OFR2 predicts that HfTiCN (space group Pmma) has a calculated E$_{gap}$ of 0.00 eV.

rev-vdW-DF2 predicts that ordered Ga$_{0.5}$Al$_{0.5}$BN$_2$ (space group Cm, no. 8) has a calculated E$_{gap}$ of 2.97 eV.

DFT-LDA gives MgScTiCSn (space group Pmmm, no. 47) (+2.25% strain applied along the [010] axis) a calculated E$_{gap}$ of 0.00 eV.

HSEsol gives LaAs2 (space group P21/m) a calculated E$_{gap}$ of 0.00 eV.

HSE gives Sr$_2$Cu$_3$O$_5$ (space group Cmmm, no. 65) a calculated E$_{gap}$ of 0.00 eV.

HSE gives ordered ZnS$_{0.6}$Te$_{0.4}$ (space group I$\bar{4}$m2, no. 119) a calculated E$_{gap}$ of 2.11 eV.

HSE gives Ti$_3$BC$_3$ (space group P4/mmm, no. 123) (cell parameters taken from Sc$_3$BC$_3$) a calculated E$_{gap}$ of 0.00 eV.

HSE predicts that SnSi (space group Cm) has a calculated E$_{gap}$ of 0.90 eV.

r²SCAN gives K3Sc3Se2STe3 (space group Cm) (+0.8% uniaxial strain along [100]) a calculated E$_{gap}$ of 1.16 eV.

GGA-PBEsol gives Ti$_3$Mo (space group Imma, no. 74) a calculated E$_{gap}$ of 0.00 eV.

v2-sregTM gives WVSiGe (space group Pmm2, no. 25) a calculated E$_{gap}$ of 0.00 eV.

HSE06+D3(BJ) predicts that BiAsSe (space group C2/m, no. 12) (at 2 GPa) has a calculated E$_{gap}$ of 0.00 eV.

HSE predicts that ordered Hf$_{0.25}$Zr$_{0.75}$Zn (space group Im$\bar{3}$m, no. 229) has a calculated E$_{gap}$ of 0.00 eV.

HSE predicts that Cd$_4$Zn$_3$S$_5$Te$_2$ (space group R3m, no. 160) (at 1.5 GPa) has a calculated E$_{gap}$ of 0.50 eV.

r²SCAN predicts that LaInF$_6$ (space group Fm$\bar{3}$m, no. 225) has a calculated E$_{gap}$ of 6.92 eV.

HSE predicts that WGe (space group P213) (-4.5% uniaxial strain along [111]) has a calculated E$_{gap}$ of 0.00 eV.

HSE predicts that AgGaSSe (space group C2/m, no. 12) has a calculated E$_{gap}$ of 0.00 eV. In experiments on AgGaSSe (alloy, I-42d), the band gap is 2.33 eV (nanostructure, UV-vis absorption edge extrapolation).

HISS gives TaRu$_3$Al$_2$ (space group P4/mmm, no. 123) a calculated E$_{gap}$ of 0.00 eV.

TASK gives CdZnSi2SbP3 (space group P1) (at 8 GPa) a calculated E$_{gap}$ of 1.51 eV.

HISS gives PbNbP$_2$O$_8$ (space group C2/m, no. 12) (cell parameters taken from BaNbP$_2$O$_8$) (remark: doubtful: a missing or small moment may come from starting with too little spin, or none) a calculated E$_{gap}$ of 0.00 eV.

HSE gives Mg$_6$Ir$_2$Rh (space group P$\bar{3}$m1, no. 164) a calculated E$_{gap}$ of 0.00 eV.

HSE06+D3(BJ) predicts that 2H-SnS2 (space group P-3m1) (-4.5% biaxial strain in the (0001) plane, other dimensions held) has a calculated E$_{gap}$ of 2.18 eV. Experimentally, unstrained SnS2 (P-3m1) has a band gap of 2.14 eV (300 K, optical absorption).

HSE predicts that PbMgSSe (space group P-4m2) has a calculated E$_{gap}$ of 1.56 eV.

HSE predicts that KTlPb2Br6 (space group R3) has a calculated E$_{gap}$ of 3.17 eV.

vdW-DF-cx gives Zr$_3$Se$_5$Te (space group P3m1, no. 156) a calculated E$_{gap}$ of 0.00 eV.

HSE03+SOC predicts that BaZnGa2Al (space group I-4m2) (+2% uniaxial strain along [001], other dimensions held) has a calculated E$_{gap}$ of 0.00 eV.

rMGGAC gives K2NiF4-type Ba$_2$SnO$_4$ a calculated E$_{gap}$ of 3.79 eV.

AM05 predicts that Ni$_2$GaSi (space group P6$_3$/mmc, no. 194) (cell parameters taken from Ni$_2$GaAl) has a calculated E$_{gap}$ of 0.00 eV.

optB86b-vdW predicts that Zr$_4$Si$_2$CN (space group P$\bar{3}$m1, no. 164) has a calculated E$_{gap}$ of 0.00 eV.

HISS predicts that C54 RuAl$_2$ (-1.5% strain applied along the [010] axis) has a calculated E$_{gap}$ of 0.75 eV. In the lab, unstrained RuAl2 (Fddd) shows a band gap of 0.3 eV (polycrystal, 95% dense, Arrhenius fit of resistivity above 500 K).

HSE gives Au$_2$WS$_4$ (space group I$\bar{4}$2m, no. 121) (cell parameters taken from Ag$_2$WS$_4$) a calculated E$_{gap}$ of 1.47 eV.

HSE gives KTl$_2$TaO$_4$ (space group Cm, no. 8) ((001) biaxial strain, ε = -1%) a calculated E$_{gap}$ of 3.83 eV.